N12-SX gives the (010) surface of ordered Cd₀.₂Zn₀.₈Se₀.₆Te₀.₄ (Imm2) (4.2 Å thick layer) an ionization energy of 5.4 eV.
HISS+SOC gives the (110) surface of Ti₂Ni₂AlBi (I4̄2d) (10.3 Å thick layer) an ionization energy of 4.2 eV.
DFT (PBEsol) gives the (110) surface of CdSn₄Te₅ (I4) (7.0 Å thick layer) an ionization energy of 4.2 eV.
MS-PBEl gives a sheet of HfZrTi2Se8 (C2/m) (1 layer) an ionization energy of 5.4 eV.
r2SCAN meta-GGA predicts that the (010) surface of YWN3 (C2/m) (7.1 Å film) has an ionization energy of 4.8 eV.
DFT (PBEsol) gives the (010) surface of ordered Mg₀.₂Zn₀.₈Se₀.₈Te₀.₂ (Cm) (6.1 Å thick layer) an ionization energy of 5.6 eV.
r2SCAN meta-GGA gives the (100) surface of Cs₂MoOF₅ (I4mm) (12.9 Å thick layer) an ionization energy of 4.8 eV.
r2SCAN meta-GGA predicts that the (010) surface of Cd₂ZnS₃ (Pmn2₁) (12.1 Å thick layer) has an ionization energy of 6.2 eV.
r²SCAN+SOC gives the (111) surface of cubic ceric oxide (12.5 Å thick layer) an ionization energy of 6.5 eV. Experiment gives CeO2 (Fm-3m) an ionisation energy of 7.55 eV (film, (111) face, photoelectron spectroscopy).
HSE06 hybrid DFT predicts that S_I in a sheet of strontium hydride iodide (site fraction 1/8) (remark: doubtful) has an ionization energy of 7.2 eV.
DFT (PBEsol) gives the (010) surface of ytterbium dibromide (Pbca) (13.5 Å thick layer) an ionization energy of 4.4 eV.
SOGGA predicts that the (110) surface of La₂I₅ (P2₁/m) (7.7 Å thick layer) has an ionization energy of 4.4 eV.
HISS gives the (010) surface of ordered K₀.₅Na₀.₅TlO (Cm) (3.5 Å thick layer) an ionization energy of 4.0 eV.
r²SCAN+D3(BJ)-ATM predicts that the (112̄0) surface of La₂LuScO₆ (P6̄m2) (7.5 Å thick layer) has an ionization energy of 4.7 eV.
DFT (PBEsol) predicts that the (001) surface of CsYbI₃ (Pnma) (4.2 Å thick layer) has an ionization energy of 3.4 eV.
HSEsol predicts that neutral V_Br (next to 1 Ca and 2 Pb) in a sheet of Ca₂PbBr₆ (27-atom supercell) (remark: doubtful) has an ionization energy of 5.3 eV.